Computed values

Compound & Symmetry & Case & experiment & Theory & Remark & Formation energy from the elements [eV/atom] \\
\hline
hexagonal Hf3Co2Ni3 & P-62m & - & - & AM05 & doubtful: it includes the strain energy of another functional's geometry & -0.4 \\
rhombohedral InGa4As3Bi2 & R3m & - & - & DFT-r2SCAN & - & -0.2 \\
Mg4PdZn2 & R-3m & - & - & DFT-HSE06 & - & -0.3 \\
monoclinic ordered Sc3Hf0.5Zr0.5O & Cm & - & - & WC & doubtful: it includes the strain energy of another functional's geometry & -1.3 \\
trigonal ordered GeS0.25Se1.5Te0.25 & P3m1 & - & - & rVV10 & - & -0.1 \\
LaScO3 & Imma & - & - & DFT (LDA) & doubtful: it includes the strain energy of another functional's geometry & -3.9 \\
Fe4N3 & I4/mmm & - & - & SevenNet-l3i5 (machine-learned potential) & - & 0.1 \\
monoclinic In3AsS3 & Cm & - & - & DFT-HSE06 & - & -0.5 \\
monoclinic W5Te8 & C2/m & - & - & DFT (LDA) & doubtful: it includes the strain energy of another functional's geometry & 0.2 \\
monoclinic InSbSe2 & C2/c & - & - & DFT-r2SCAN & - & -0.3 \\
rutile-type PdF2 & P42/mnm & started as rutile & formation enthalpy = -495 kJ/mol (at 298 K, by solution calorimetry) & rSCAN & - & -1.3 \\
triclinic C28H24N2O4Se4 & P-1 & - & - & r²SCAN+rVV10 & - & -0.1 \\